Computed values

At the vdW-DF-cx level, TaCu3 in P4/mmm (lattice fixed to that of FeCu3) shows a near-Fermi-level density of states (DOS, window half-width ≈ 0.4 eV) of 1.299 states/eV per atom.

At the rev-vdW-DF2 level, TaSe2 (tantalum diselenide) in R-3m (+3.38% shear deformation between [1-100] and [11-20]) shows a lowest optical-branch frequency at the BZ center (negative for an imaginary mode) of 143.3 cm^-1.

According to SevenNet-0 (machine-learned potential), Sc2ZrO in Cmmm (remark: doubtful: it relaxed to a cell whose proportions differ from the given one's by over 8%) has a volume of 17.9 Å³/atom.

At the B1WC level, GaAl2BSb4 in Amm2 shows a computed electronic band gap of 0.50 eV.

At the r2SCAN meta-GGA level, Cs2La2SSe3 in P3m1 (+0.75% biaxial strain in the (0001) plane) shows an E_strained − E_unstrained of 0.882 meV per atom and an average of the two in-plane principal stresses (tension taken as positive) of 0.527 GPa.

According to DFT (PBEsol), Cr2CSn in P63/mmc has a formation energy from the elements of -0.02 eV per atom.

According to HSE06+D3(BJ), Zr2SSe2Te in Pm (+1.6% uniaxial strain along [001]) (remark: doubtful: the gap is so narrow that the bands may be crossed or inverted) has a computed electronic band gap of 0.12 eV.

According to DFT (PBEsol), ScSbNi2O6 in R3 ((11-20) plane strained biaxially by -1.5%, remaining dimensions unchanged) (remark: not the ground state) has a largest atomic spin magnetic moment of 1.562 Bohr magnetons, an E_strained − E_unstrained of 6.540 meV per atom and an average of the two in-plane principal stresses (tension taken as positive) of -6.732 GPa. Experiment gives unstrained ScSbNi2O6 (R3) an ordered moment of 1.72 μB (for Ni, 4 K, neutron powder diffraction).

According to HSEsol+SOC, YGa2Si2 in P-3m1 has a near-Fermi-level density of states (DOS, window half-width ≈ 0.2 eV) of 0.239 states/eV per atom.

According to mBJ, Cs2MgCdAs2 in P-4m2 has an effective mass of electrons of 0.27 mₑ.

According to DFT (PBEsol), BaCaAg2Sn2 in Imm2 has a formation energy from the elements of -0.55 eV per atom.

According to r2SCAN+rVV10, Hf3TiSe5Te3 in P3m1 has a volume of 26.4 Å³/atom.

At the rVV10 level, NiS2 (nickel disulfide) in P-3m1 (lattice fixed to that of NiSe2) (remark: without LO-TO splitting) shows a highest Γ-point phonon frequency of 294 cm^-1. In the lab, unstrained NiS2 (Pa-3) shows a highest zone-centre phonon of 490 cm⁻¹ (Raman).

According to HSE06 hybrid DFT, RuCuGa2 in P4/mmm has a near-Fermi-level density of states (DOS, window half-width ≈ 0.2 eV) of 0.282 states/eV per atom.

At the AK13 level, Na2InGaS4 in I-4 shows an effective mass of electrons of 1.14 mₑ.

According to SOGGA11, Ni9InSb2 in P-3m1 has a near-Fermi-level density of states (DOS, window half-width ≈ 0.4 eV) of 0.894 states/eV per atom.

According to r2SCAN meta-GGA, Cu2InGaS4 in I-4 has a theoretical density of 4.063 g/cm3, an average nearest-neighbor distance of 2.207 Å, a unit-cell parameter a of 5.440 Å, a lattice parameter c of 12.15 Å and an average of the 3 shortest interatomic distances from the S site of 2.326 Å.

According to HSE06 hybrid DFT, CdZn3S3Se in R3m (+4.5% shear strain between [0001] and [11-20]) has a lowest optical-branch frequency at the BZ center (negative for an imaginary mode) of 42.48 cm^-1.

According to DFT-LDA, CaAgSeCl in R-3m (+3% biaxial strain in the (0001) plane) has a computed Eg (direct) of 1.533 eV.

At the HSE06 hybrid DFT level, CsSr2F5 in I4/mmm shows a computed electronic band gap of 7.83 eV.

At the HSE06 hybrid DFT level, MnFe2Pb3 in Cmmm shows a lowest optical-branch frequency at the BZ center (negative for an imaginary mode) of 47.17 cm^-1.

According to SevenNet-0 (machine-learned potential), ordered GaP0.6Sb0.4 in R3m (+0.8% [11-20] uniaxial strain) has a lowest optical-branch frequency at the BZ center (negative for an imaginary mode) of 27.08 cm^-1.

At the DFT (PBEsol) level, Hf3SiC in Cmcm shows a near-Fermi-level density of states (DOS, window half-width ≈ 0.2 eV) of 0.522 states/eV per atom.

At the PET-OMat-S (machine-learned potential) level, Rh2Ni4AlGe5 in I4/mmm shows a volume of 13.3 Å³/atom.